DFT results

MgTlH3 (space group Pm-3m)
functional: PBE
remark: without LO-TO splitting
ω_max(Γ): 1101 1/cm

H4MgZnO4 (space group C2/m, no. 12)
functional: PET-OMat-S+D3(BJ) (machine-learned potential)
cell volume per atom: 8.1 A^3/atom

B11 TiCu, -0.75% uniaxial strain along [110]
functional: r2SCAN
lattice parameter a: 3.093 Å
lattice parameter c: 5.899 Å
calculated density: 6.558 g/cc
mean nearest-neighbour distance: 2.572 Å
shortest Ti nearest-neighbour distance: 2.619 Å
distance from Ti to its farthest first-shell neighbor: 3.170 Å
experiment: unstrained TiCu (amorphous): density = 6.25 g/cm³; unstrained TiCu (P4/nmm): a = 3.108, c = 5.887 Å (diffraction)

LuZn3PAs2 (space group P-6m2, no. 187), +0.5% uniaxial strain along [0001]
functional: PBEsol+U
m_e*: 0.10 m_0